Calculations on ordered Mg0.25Cd0.25Zn0.5O (I-42m) with r2SCAN yield a volume of 13 Å³ per atom.
Calculations on tantalum(V) oxide (C2/m) (at 6 GPa) with TM yield a computed band gap of 2.2 eV. As measured, Ta2O5 (phase not stated) at ambient pressure has a band gap of 3.9 eV.
With optPBE-vdW, we obtain for MnCo4Ga5 (P4/mmm) a computed band gap of 0.0 eV.
Calculations on Sb2STe2 (P2/m) with rev-vdW-DF2 yield a volume of 30 Å³ per atom.
Calculations on TiSrAs2O8 (C2/c) with SevenNet-0+D3(BJ) (machine-learned potential) yield a volume of 14 Å³ per atom.
Calculations on C5FeO5 (C2/c) (at 2 GPa) with r2SCAN+D3(BJ) (remark: doubtful: two programs disagree under rVV10) yield a mean electron mass of 3.52 electron masses.
Calculations on Au3NO3Se (R3c) with PBEsol yield a bulk modulus of 57 GPa.
Calculations on ZnSnPbTe3 (I4mm) with HSE06 (remark: doubtful: it includes the strain energy of another functional's geometry) yield an energy of formation of -0.3 eV per atom.
Calculations on YbMn2Ge2 (I4/mmm) with MACE-MPA-0 (machine-learned potential) (remark: not the ground state) yield a volume of 17 Å³ per atom. Experiment gives YbMn2Ge2 (I4/mmm) a volume of 17.89 Å³/atom (diffraction).
With PBEsol+DMFT, we obtain for SnRh7 (Fm-3m) a computed band gap of 0.0 eV.
With PBEsol, we obtain for Cr5B3 (I4/mcm) (at 3 GPa) a density of states within about 0.4 eV of the Fermi level of 0.786 states/eV per atom.
Calculations on SeO2 (Fdd2) with PBEsol yield a mean electron mass of 0.59 electron masses.
With SOGGA, we obtain for In2Pb2O5 (Immm) a mean electron mass of 0.89 electron masses.
Calculations on TaFeMg2N4 (P2/m) with PBEsol (remark: not the ground state) yield a density of 7.425 g/cm³, a mean distance to the nearest neighbour of 2.082 Å, a lattice constant a of 5.030 Å, a lattice constant b of 3.022 Å, a lattice constant c of 5.318 Å and a β of the conventional cell of 109.2 °.
With optB86b-vdW, we obtain for TaSiGe (P3112) (-2.4% uniaxial strain along [0001], other dimensions held) a density of states within about 0.2 eV of the Fermi level of 0.331 states/eV per atom.
With r2SCAN, we obtain for hematophanite (Fe3Pb4O8Cl) (at 6 GPa) a volume of 14 Å³ per atom. In experiments on Fe3Pb4O8Cl (P4mm) at ambient pressure, the volume is 14.70 Å³/atom (diffraction).
Calculations on ordered CdS0.4Se0.4Te0.2 (P1) with r2SCAN yield a volume of 23 Å³ per atom.
Calculations on LaZnGa (P63mc) with PET-MAD-S 1.6 (machine-learned potential) yield a shear modulus (Hill average) of 26.46 GPa, a Young's modulus (Hill average) of 69.05 GPa, an elastic constant C11 of 103.0 GPa, an elastic constant C12 of 47.80 GPa, an elastic constant C13 of 44.67 GPa and an elastic constant C33 of 66.12 GPa.
Calculations on HfMnSb2 (P-3m1) with HSE06 yield a lowest optical phonon at the zone centre (negative if imaginary) of 114.4 cm⁻¹.
Calculations on TiSc2C2 (C2/m) (on the lattice of Sc2MnC2) with r2SCAN yield a mean distance to the nearest neighbour of 2.016 Å and a mean distance from the Ti site to its 3 nearest neighbours of 1.978 Å.
Calculations on Nb2Se (P4/nmm) (-2% biaxial strain in the (001) plane) with r2SCAN+D3(BJ) yield a lattice constant a of 3.314 Å, a lattice constant c of 10.01 Å, a density of 8.001 g/cm³, a mean distance to the nearest neighbour of 2.688 Å, a shortest distance from Nb to its first shell of neighbours of 2.632 Å and a longest distance from Nb to its first shell of neighbours of 3.314 Å.
Calculations on Ag7Cu (Cmmm) with PBEsol yield a computed band gap of 0.0 eV.
With r2SCAN, we obtain for NbTa2Ti3Ge4 (Amm2) a lattice constant a of 3.497 Å, a lattice constant b of 9.586 Å, a lattice constant c of 9.652 Å, a density of 9.125 g/cm³, a mean distance to the nearest neighbour of 2.575 Å and a shortest distance from Nb to its first shell of neighbours of 2.623 Å.
With PET-MAD-S 1.6 (machine-learned potential), we obtain for MgCd2Hg2Se5 (C2221) a volume of 29 Å³ per atom.
Calculations on Al2Mg2O5 (P63/mmc) with r2SCAN yield an energy of formation of -3.1 eV per atom.
With PET-OMat-S+D3(BJ) (machine-learned potential), we obtain for Cd4Hg2S2Te3Se (Cm) a lowest optical phonon at the zone centre (negative if imaginary) of 11.93 cm⁻¹.
With r2SCAN, we obtain for AgAuTi (I4mm) (on the lattice of ScAuAg) an elastic constant C33 of 152.6 GPa, an elastic constant C44 of 46.54 GPa and a largest spin moment on one atom of 0.642 μB.
With r2SCAN, we obtain for AgNiPt4 (P4/mmm) (spins alternating (001) planes) a volume of 15 Å³ per atom.
Calculations on WZrAg2O6 (R3) with M06-HF yield a computed smallest direct gap of 10.80 eV.
Calculations on SnS2 (P21/c) with rev-vdW-DF2 yield a volume of 27 Å³ per atom.
Calculations on Pt3Ti (Pmmn) with revTPSS yield a computed band gap of 0.0 eV.
With WC, we obtain for Co3Nb (Fm-3m) (on the lattice of NbCu3) a density of states within about 0.2 eV of the Fermi level of 2.381 states/eV per atom, a mean Fermi velocity of 1.419 10⁵ m/s, a spin polarisation near the Fermi level of -61.44 % and a largest spin moment on one atom of 1.661 μB.